Calculated properties

When stannite Cu2CdSnS4 is calculated with r2SCAN meta-GGA, the lattice parameter along the a axis is 5.584 Å and the c-axis lattice parameter is 10.87 Å. Experimentally, Cu2CdSnS4 (I-42m) has a = 5.586, c = 10.834 Å (stannite, 300 K).
When ZrSn2TiTe8 [C2/m] is calculated with r²SCAN+D3(BJ), the E_form is -0.50 eV atom⁻¹.
We ran r2SCAN meta-GGA on a neutral missing Al atom (VAl) (next to 4 P) in Ga3Al3P4As2 [P-4m2] (cell size N_atoms = 24) and found that its average outward breathing displacement of the defect's nearest neighbours is 0.007 Å and its largest atomic shift in the host crystal is 0.062 Å.
When the (110) surface plane of SrTcO3 [C2/m] (d_slab = 10.4 Å) is calculated with MACE-MPA-0 (machine-learned potential), the E_surf is 0.75 J m-2.
When the (010) surface plane of Nb5Te [Cmmm] (d_slab = 20.6 Å) is calculated with HSE06 hybrid DFT, the calculated electronic band gap is 0.00 eV.
When an Al-for-Si substitution (AlSi) in Co3Si2 [P-3m1] (1 of 12 replaced) is calculated with PET-MAD-S 1.6 (machine-learned potential), the substitution energy is 0.90 eV.
We ran r2SCAN meta-GGA on the (10-10) surface plane of Rb2NaIrBr6 [P-3m1] (d_slab = 19.1 Å) and found that its electron affinity (EA) is 3.05 eV.
We ran PET-OMat-S (machine-learned potential) on Nb2Cr6Sn [Immm] and found that its V/N is 14.1 Å3/atom.
When P substituting for N in Ca2CoNiN2 [P42/mnm] (1 in 8) is calculated with r2SCAN meta-GGA (remark: doubtful), the substitution energy is 1.71 eV.
When a sheet of NiTa2F12 [P-1] (1 ML) is calculated with r²SCAN+rVV10, the cleavage energy is 0.29 J m-2.
When a C-for-O substitution (CO) (5-fold site) in Ti4O5 [I4/m] (1 of 20 replaced) is calculated with SG4, the average DOS within approximately ±0.4 eV of the Fermi level is 0.416 states/eV per atom.
We ran vdW-DF-cx on the (11-20) surface of Hf2ZrVN4 [R3m] (7.9 Å film) (remark: doubtful: it includes the strain energy of another functional's geometry) and found that its E_surf is 3.04 J m-2.
When a neutral Na interstitial in NaBa3Ru2O9 [P-3m1] (30-atom cell, from the pure elements) is calculated with HSE06 hybrid DFT (remark: doubtful: it includes the strain energy of another functional's geometry), the formation enthalpy is 0.28 eV.
We ran r2SCAN meta-GGA on the (110) surface plane of HfTiMnRh [P4mm] (d_slab = 8.7 Å) (remark: doubtful) and found that its total magnetic moment per atom is 0.33 Bohr magnetons per atom.
When the (110) surface of PbZrF6 [Cmme] (15.6 Å film) is calculated with sX-LDA, the calculated electronic band gap is 6.62 eV.
We ran r2SCAN meta-GGA on P substituting for As (4-fold site) in Ca2Cu4GeAs3 [C222] (1 in 9) and found that its lattice parameter along the a axis is 5.777 Å, its length of lattice vector b is 5.790 Å, its c-axis lattice parameter is 10.33 Å, its avg. dopant–NN distance (4 neighbors) is 2.378 Å and its ΔV/V (per-atom volumes) is -0.875 %.
When a neutral Zn-on-Ni antisite defect (ZnNi) (site 1 of 2) in Ni6ZnSn [P-6m2] (cell size N_atoms = 24) is calculated with HISS, the average DOS within approximately ±0.4 eV of the Fermi level is 0.206 states/eV per atom and the largest single-site spin moment (m_max) is 0.838 μ_B.
We ran PBEsol0 on Cd4SeSTe2 [Pm] and found that its calculated electronic band gap is 1.45 eV.
When the (10-10) surface plane of Y3NiIn5 [P-62m] (d_slab = 19.1 Å) is calculated with HSE06 hybrid DFT, the work function Φ is 3.72 eV.
We ran DFT-LDA on the (100) surface plane of MgLaAgSi2 [I-4m2] (d_slab = 6.4 Å) and found that its work function Φ is 4.12 eV.
We ran DFT (PBEsol) on Mo4Cr3WMn4Al4 [P-43m] and found that its V/N is 13.1 Å3/atom.
We ran mBEEF on a neutral Ni vacancy in MgNiO3 [R-3] (40-atom cell) (remark: doubtful: the cell's symmetry or starting geometry may have kept it from a lower structure) and found that its calculated maximum bandgap in the neighbourhood of the Fermi energy is 0.571 eV and its calculated energy separation between the highest filled and lowest empty states is 0.000 eV.
When a neutral Sc-on-Zn antisite defect (ScZn) in Sc2Zn2Sn [P4/mbm] (30-atom cell, μi = μi(pure element)) is calculated with r2SCAN meta-GGA, the formation enthalpy is 1.84 eV.
When a neutral missing P atom (VP) (site 2 of 3) in In2PAs [Pmm2] (cell size N_atoms = 32) is calculated with DFT (PBEsol), the calculated energy separation between the highest filled and lowest empty states is 0.000 eV.
We ran r2SCAN meta-GGA on a neutral Se-on-S antisite defect (SeS) (site 2 of 5) in HgZn6S5Se2 [R3m] (cell size N_atoms = 42) and found that its average outward breathing displacement of the defect's nearest neighbours is 0.085 Å and its largest atomic shift in the host crystal is 0.086 Å.
When CrGaS3 [Cmc2_1] is calculated with vdW-DF2, the E_form is -0.82 eV atom⁻¹.
When ZrCoZn [P21/m] is calculated with r2SCAN meta-GGA, the V/N is 15.2 Å3/atom.
We ran HSE06 hybrid DFT on hexagonal perovskite Ba5Ta4O15 and found that its E_form is -3.16 eV atom⁻¹.
We ran HSE06+D3 on a sheet of ZrTeS4 [P2/m] (layer count 2) and found that its electron affinity (EA) is 4.57 eV.
When CaAgF4 [I4/mcm] is calculated with r2SCAN meta-GGA, the lattice parameter along the a axis is 5.509 Å, the c-axis lattice parameter is 10.87 Å, the crystal density is 4.508 g/cm^3, the mean nearest-neighbour distance is 2.145 Å and the average bond length from Ca to its 8 closest atoms is 2.358 Å. Experimentally, CaAgF4 (I4/mcm) has a = 5.49 Å (powder, Guinier X-ray photographs).
When the (110) surface plane of InGaSb2 [I-42d] (d_slab = 13.4 Å) is calculated with DFT (PBEsol), the E_surf is 0.50 J m-2.
When the (100) surface plane of LaTiIr2Ga [I-4m2] (d_slab = 4.1 Å) is calculated with r2SCAN meta-GGA, the average DOS within approximately ±0.2 eV of the Fermi level is 0.916 states/eV per atom.